Calculated properties

When Mo$_2$SnPb$_3$ (No. 42) is calculated with HSE06 hybrid DFT, the E$_{form}$ is 0.30 eV atom⁻¹. We ran r2SCAN meta-GGA on Y$_6$InBiCO (No. 216) and found that its E$_{form}$ is -1.17 eV atom⁻¹. When Nb$_2$Co$_5$Rh (No. 139) is calculated with DFT (PBEsol), the E$_{form}$ is -0.24 eV atom⁻¹. When SrEuCu2As2 (P-3m1) is calculated with HSE06 hybrid DFT, the E$_{form}$ is -0.96 eV atom⁻¹. We ran DFT (PBEsol) on Ba$_2$Ag (No. 38) and found that its E$_{form}$ is -0.09 eV atom⁻¹. When Pt$_3$S$_4$TeSe (No. 8) is calculated with rev-vdW-DF2, the E$_{form}$ is -0.45 eV atom⁻¹. When Rb$_2$GeClBr$_3$ (No. 71) is calculated with AM05, the E$_{form}$ is -1.34 eV atom⁻¹. We ran PET-OMAD-S (machine-learned potential) on InBP$_2$ (No. 160) and found that its E$_{form}$ is 0.12 eV atom⁻¹. When RbSnP (No. 160) is calculated with r2SCAN meta-GGA, the E$_{form}$ is -0.42 eV atom⁻¹. We ran PET-MAD-S 1.6 (machine-learned potential) on Fr3CsBr4Cl4 (Amm2) and found that its E$_{form}$ is -1.64 eV atom⁻¹. When HfZrIn (P63/mmc) is calculated with PET-OMAD-S (machine-learned potential), the E$_{form}$ is -0.24 eV atom⁻¹. When Ba3Sn2S7 (I4/mmm) is calculated with PET-OMat-S (machine-learned potential), the E$_{form}$ is -1.19 eV atom⁻¹. We ran DFT (PBEsol) on SnCuGe (No. 216) and found that its E$_{form}$ is 0.06 eV atom⁻¹. We ran rev-vdW-DF2 on CaIrO3-type MgSiO$_3$ and found that its E$_{form}$ is -2.82 eV atom⁻¹. In experiments on MgSiO3 (Pbca), the formation enthalpy is -1546 kJ/mol (298.15 K, critical evaluation of calorimetric and phase-equilibrium data). When Au2In2CuSb (R3m) is calculated with r2SCAN+SOC (remark: doubtful: it includes the strain energy of another functional's geometry), the E$_{form}$ is -0.10 eV atom⁻¹. When EuCuSF (No. 129) is calculated with DFT (PBEsol), the E$_{form}$ is -2.09 eV atom⁻¹.